Crystal  Space group  Case  Method  Result  measured
D019 GaFe3  -  -0.8% (10-10) biaxial strain  DFT-r2SCAN  near-Fermi-level density of states (DOS, window half-width ≈ 0.2 eV) 0.584 states/eV per atom; spin polarization around the Fermi energy -31.49 %; largest atomic spin magnetic moment 2.639 μ_B; energy relative to the unstrained structure 1.162 meV atom⁻¹; average in-plane stress (tensile positive) -1.723 GPa  unstrained GaFe3 (Fm-3m): ordered moment = 1.7 μB (for Fe)
PF5  P6_3/mmc  at p = 1 GPa  HSE06+D3  volume strain ε_V -7.442 %  -
BeMg3S2Se2  R3m  -  PET-MAD-S 1.6 (machine-learned potential)  formation energy per atom -1.3 eV atom⁻¹  -
Pt-Cd compound Pt3Cd  Pm-3m  +1.6% (001) biaxial strain, out-of-plane dimension fixed  r2SCAN+SOC  calculated VBM–CBM gap 0.0 eV  -